Q: What does DFT (PBEsol) give for orthorhombic ordered Sr<sub>1.5</sub>Ca<sub>1.5</sub>AuHg (space group Amm2) (+1% (001) biaxial strain)?
A: The volume is 31 Å^3/atom.

Q: What does PET-OMat-S (machine-learned potential) give for trigonal NiZnPb<sub>2</sub> (space group P-3m1)?
A: The formation energy is 0.1 eV/atom.

Q: What does WC give for tetragonal Cu<sub>2</sub>PbNP (space group P4/mmm) (at 2 GPa)?
A: The volume is 15 Å^3/atom.

Q: What does mBJ give for trigonal ordered Hg<sub>0.25</sub>Zn<sub>0.75</sub>S (space group P3m1) (-0.75% (0001) biaxial strain)?
A: The computed smallest direct gap is 1.964 eV.

Task: estimate the r2SCAN+D3(BJ) result for monoclinic ordered W<sub>0.25</sub>Mo<sub>0.75</sub>S<sub>1.5</sub>Se<sub>0.5</sub> (space group Cm) (at 4 GPa).
Answer: volume 17 Å^3/atom

Task: estimate the DFT (PBE) result for hexagonal SrGa<sub>2</sub>P<sub>2</sub> (space group P6<sub>3</sub>/mmc).
Answer: density 4.191 g cm⁻³, average nearest-neighbor distance ⟨d<sub>NN</sub>⟩ 2.590 Å, lattice parameter a 3.942 Å, lattice constant c 17.02 Å and ⟨d<sub>NN</sub>⟩ (Sr site, 6-fold coordination) 3.063 Å

Task: estimate the PET-OMat-S (machine-learned potential) result for trigonal ordered Sr<sub>0.5</sub>Ca<sub>0.5</sub>MgH<sub>4</sub> (space group P-3m1).
Answer: elastic stiffness coefficient c<sub>11</sub> 25.14 GPa, elastic stiffness coefficient c<sub>12</sub> 27.74 GPa, elastic stiffness coefficient c<sub>13</sub> 17.08 GPa, elastic stiffness coefficient c<sub>33</sub> 54.53 GPa and elastic stiffness coefficient c<sub>44</sub> -13.08 GPa

Q: What does rigid-ion Morse (force field) give for Ba3Ti2SnO9 (space group Pmm2) (+4.5% uniaxial strain along [010]) (remark: doubtful)?
A: The volume is 13 Å^3/atom.

Q: What does PBE+U give for hexagonal NaMg<sub>4</sub>VO<sub>7</sub> (space group P6<sub>3</sub>mc)?
A: The largest atomic spin magnetic moment is 0.000 Bohr magnetons.

Q: What does DFT (PBEsol) give for 2H-AuAlO2 (space group P63/mmc)?
A: The density is 9.600 g cm⁻³, the average nearest-neighbor distance ⟨d<sub>NN</sub>⟩ is 1.966 Å, the lattice parameter a is 2.898 Å, the lattice constant c is 12.18 Å and the ⟨d<sub>NN</sub>⟩ (Al site, 6-fold coordination) is 1.922 Å.

Task: estimate the DFT (PBE) result for titanium dioxide-II (+3% (010) biaxial strain) (remark: without LO-TO splitting).
Answer: highest phonon wavenumber at q = 0 (without LO–TO splitting) 745 1/cm
When unstrained TiO2 (rutile, P42/mnm) is measured, the highest zone-centre phonon is 826 cm⁻¹ (B2g, highest Raman-active mode).

Task: estimate the rev-vdW-DF2 result for cubic sodium molybdate (ε_[001] = -1%, uniaxial) (remark: doubtful).
Answer: CBM effective mass 4.51 m0

Task: estimate the DFT (PBEsol) result for rhombohedral ordered In<sub>1.5</sub>Ga<sub>0.5</sub>O<sub>3</sub> (space group R3) (-1.2% (11-20) biaxial strain).
Answer: strain energy per atom 2.805 meV per atom and ⟨σ<sub>∥</sub>⟩ (tension positive) -3.219 GPa

Q: What does DFT (PBEsol) give for c-zirconia (at 9 GPa)?
A: The volume is 10 Å^3/atom.
As measured, ZrO2 (Fm-3m) at ambient pressure has a volume of 10.99 Å³/atom (diffraction).

Task: estimate the PBE+D3(BJ) result for hexagonal NbSeTe (space group P-6m2) (ordered, space group P-6m2, 30% unlike pairs).
Answer: energy relative to the P-6m2 ordering with 35% unlike pairs 1.002 meV per atom

Task: estimate the r2SCAN+rVV10 result for a nanosheet of Pb<sub>3</sub>BiSb<sub>5</sub>Te<sub>12</sub> (remark: doubtful: it includes the strain energy of another functional's geometry).
Answer: formation energy -0.2 eV/atom